## Al2 Ga5 In1 P8 (I-4)
GFN1-xTB (tight binding) results
volume per atom: 22 A^3/atom

## Ga1 In1 S1 Se1 (P-3m1)
PBE+D3(BJ) results
volume per atom: 25 A^3/atom

## Nb2WMo2 (C2/m)
PBE results
volume per atom: 17 A^3/atom

## Ta2NbC3 (Immm)
PET-OMAD-S (machine-learned potential) results
volume per atom: 11 A^3/atom

## B1 scandium nitride
PBEsol results
volume per atom: 11 A^3/atom
experiment: volume 10.94 Å³/atom (diffraction)

## Al1 As2 Ga1 In2 P2 (Pmm2)
PET-OMat-S (machine-learned potential) results
volume per atom: 25 A^3/atom

## 2H-MoTe2 (P63/mmc)
r2SCAN+rVV10 results
volume per atom: 26 A^3/atom
experiment: volume 24.96 Å³/atom (diffraction)

## Mg3 N8 Si4 Zn1 (P1)
PBEsol results
volume per atom: 11 A^3/atom

## Al5 As2 In1 P4 (Cm)
PBE+D3 results
volume per atom: 22 A^3/atom

## Mg2 S1 Te3 Zn2 (Cm)
PBEsol results
volume per atom: 28 A^3/atom

## WTe2CrO12 (Pmm2)
PET-MAD-S 1.6 (machine-learned potential) results
volume per atom: 13 A^3/atom

## Mo2 Ta1 (Fmmm)
EAM (force field) results
volume per atom: 16 A^3/atom

## Cd1 O4 Zn3 (P-43m)
AM05 results
volume per atom: 13 A^3/atom

## Hf1 N3 Zr2 (P-3m1)
PET-OMat-S (machine-learned potential) results
volume per atom: 12 A^3/atom

## palladium diphosphide (PdP2) (C2/c)
PBE results
volume per atom: 17 A^3/atom

## HfPtSe4 (P2/m)
PET-MAD-S 1.6+D3(BJ) (machine-learned potential) results
volume per atom: 23 A^3/atom

## indium nitride (InN) (F-43m)
PET-OMat-S (machine-learned potential) results
volume per atom: 16 A^3/atom
experiment: InN (P63mc): volume 15.39 Å³/atom (diffraction)

## In2 N5 Sc3 (Immm)
PET-OMat-S (machine-learned potential) results
volume per atom: 12 A^3/atom

## cesium lithium chromate (CsLiCrO4) (F-43m)
PET-OMAD-S (machine-learned potential) results
volume per atom: 19 A^3/atom

## Ge2 Ni1 Pd1 (Pmn21)
PBE results
volume per atom: 15 A^3/atom

## Si1 Zr3 (P42/n)
r2SCAN+D3(BJ) results
volume per atom: 20 A^3/atom

## InGaTe2 (I4/mcm)
PET-OMAD-S (machine-learned potential) results
volume per atom: 28 A^3/atom

## Ag5 Hg1 Sc1 Zr1 (Amm2)
PBEsol results
volume per atom: 18 A^3/atom

## Mg3 Se4 Sn1 (Pm-3m)
WC results
volume per atom: 23 A^3/atom